Calculated properties

Calculations on GaAl2N3 in Immm (+1.5% biaxial strain in the (010) plane) with PBEsol yield a strain-induced change in total energy of 4.717 meV atom⁻¹ and an average in-plane normal stress (+ tensile, − compressive) of 5.936 GPa.

With r2SCAN, we obtain for Ba$_{2}$SeS$_{2}$ in C2/m, monoclinic (remark: doubtful: the cell and its end members may not have kept one structure) a ΔE$_{mix}$ vs. P$\bar{1}$ Ba$_{2}$Se$_{3}$ and P$\bar{1}$ Ba$_{2}$S$_{3}$ of -37.75 meV atom⁻¹.

With DD-r2SCANH+SOC, we obtain for Mg$_{4}$STe$_{3}$ in R3m, rhombohedral a calculated bandgap energy of 3.2 eV.

Calculations on TiSi2C3 in P63mc with ωB97X yield a calculated bandgap energy of 6.3 eV.

Calculations on AlNb4 in C2/m with HSE06 (remark: without LO-TO splitting) yield a highest phonon wavenumber at q = 0 (without LO–TO splitting) of 280 cm-1.

With B3PW91, we obtain for CsRbLiRhBr$_{6}$ in P3m1, trigonal (+3% biaxial strain in (11$\bar{2}$0), no Poisson relaxation) a calculated bandgap energy of 3.3 eV.

With DD-r2SCANH, we obtain for ZnO (zinc oxide) (+1.6% (10$\bar{1}$0) biaxial strain) a calculated bandgap energy of 2.6 eV. As measured, unstrained ZnO (P63mc) has a band gap of 3.37 eV (powder, 10 K, photoluminescence).

With optPBE-vdW, we obtain for Hg3ZnS3Te in R3m a cell volume per atom of 28 Å³ per atom.

With PET-OMAD-S+D3(BJ) (machine-learned potential), we obtain for Be$_{2}$Hg$_{4}$TeSe$_{5}$ in Cm, monoclinic (-1.5% (001) biaxial strain) a cell volume per atom of 24 Å³ per atom.

With HSE06, we obtain for NiCu$_{3}$Ag$_{2}$ in P$\bar{3}$m1, trigonal ([0001] axis strained uniaxially by +1%) an average DOS within approximately ±0.2 eV of the Fermi level of 0.327 states/eV per atom, a strain-induced change in total energy of 0.716 meV atom⁻¹ and a σ$_{uniaxial}$ (tensile > 0) of 1.639 GPa.

Calculations on HfTiTaSn in P4mm with PBEsol yield an enthalpy of formation of -0.3 eV per atom.

With HSE06, we obtain for GdPd$_{2}$In in Fm$\bar{3}$m, cubic (+2% (001) biaxial strain) a lowest optical phonon frequency at Γ (imaginary shown as negative) of 55.00 cm-1.

Calculations on In7AlSb8 in R3m with r2SCAN yield a cell volume per atom of 34 Å³ per atom.

Calculations on MgScIrNi in F$\bar{4}$3m, cubic with PBEsol (remark: without LO-TO splitting) yield a highest phonon wavenumber at q = 0 (without LO–TO splitting) of 316 cm-1.

Calculations on BaNiPF in P4/nmm with optPBE-vdW yield an average DOS within approximately ±0.2 eV of the Fermi level of 0.440 states/eV per atom.

With PBEsol, we obtain for Mg2LaBiO6 in R-3 an enthalpy of formation of -2.2 eV per atom.

With SCAN, we obtain for ScAsO$_{3}$ in R3m, rhombohedral an enthalpy of formation of -2.6 eV per atom.

Calculations on tetragonal yttrium dicarbide ([110] axis strained uniaxially by +1%) with HISS yield a cell volume per atom of 14 Å³ per atom. As measured, unstrained YC2 (I4/mmm) has a volume of 13.95 Å³/atom (diffraction).

Calculations on B19 MoPt (sheared by +3.6% between the [010] and [001] axes) with PBEsol+DMFT yield a max. long-lived d moment (PM state) of 0.016 μB, a maximum instantaneous local moment of a d shell of 1.758 μB and a ratio of the quasiparticle effective mass to the band mass of 1.083.

Calculations on HfTaW$_{4}$ in Cmmm, orthorhombic with PBEsol yield a cell volume per atom of 17 Å³ per atom.

Calculations on InGa$_{3}$P$_{3}$As in P3m1, trigonal with GFN1-xTB (tight binding) yield a lowest optical phonon frequency at Γ (imaginary shown as negative) of 44.37 cm-1.

Calculations on WCrSi$_{2}$C$_{4}$ in P3m1, trigonal with r2SCAN yield a lowest optical phonon frequency at Γ (imaginary shown as negative) of 77.66 cm-1.

With r2SCAN, we obtain for Cs$_{2}$HgSe in Fm$\bar{3}$m, cubic (remark: doubtful) a reciprocal of the direction-averaged inverse hole effective mass of 1.073 mₑ.

Calculations on Ag$_{2}$ZnSiO$_{4}$ in I$\bar{4}$2m, tetragonal with r2SCAN (remark: doubtful) yield an ε$_{∞}$ (isotropic average) of 4.232 and a n$_{avg}$ (long-wavelength limit, mean over directions) of 2.057.

With r2SCAN, we obtain for BaYCuSe$_{3}$ in Cmcm, orthorhombic (-3% (001) biaxial strain) a strain-induced change in total energy of 17.72 meV atom⁻¹ and an average in-plane normal stress (+ tensile, − compressive) of -3.846 GPa.

With PET-OMat-S (machine-learned potential), we obtain for zircon-type lutetium phosphate an isotropic average of the lattice thermal conductivity tensor at 300 K of 11.44 W/m·K, a κ$_{ph}$(300 K) perpendicular to the c axis of 9.811 W/m·K, a lattice thermal conductivity in the c direction at 300 K of 14.69 W/m·K and an isotopically pure lattice thermal conductivity κ$_{pure}$ at 300 K, averaged over x, y and z of 11.46 W/m·K. In experiments on it, the thermal conductivity is 11.97 W/(m K) (polycrystal, 98% dense, 293 K, from thermal diffusivity and specific heat).

With HSE06, we obtain for BiSc$_{2}$AlN$_{4}$ in Pmmm, orthorhombic a K$_{0}$ of 194 GPa.

Calculations on ZrRuAl2 in F-43m with r2SCAN yield a reciprocal of the direction-averaged inverse hole effective mass of 0.451 mₑ.

With rVV10, we obtain for Nb$_{2}$SSe$_{3}$ in P3m1, trigonal an average DOS within approximately ±0.2 eV of the Fermi level of 0.987 states/eV per atom, a G$_{VRH}$ of 27.03 GPa, a polycrystalline Young's modulus (Hill) of 68.18 GPa, an elastic constant C$_{11}$ of 143.3 GPa, an elastic constant C$_{12}$ of 49.19 GPa and an elastic constant C$_{13}$ of 14.86 GPa.

Calculations on SrCaO$_{4}$ in C2, monoclinic (+1.5% (001) biaxial strain) with rSCAN yield a calculated minimum direct band gap of 3.886 eV.

Calculations on Th$_{2}$NPO in P3m1, trigonal with PBEsol yield an enthalpy of formation of -2.4 eV per atom.

Calculations on ZrAuCuAl in F-43m (on the lattice of ZrNiCuAl) with SOGGA11 (remark: doubtful) yield a Fermi velocity averaged over the Fermi surface of 6.312 10⁵ m/s.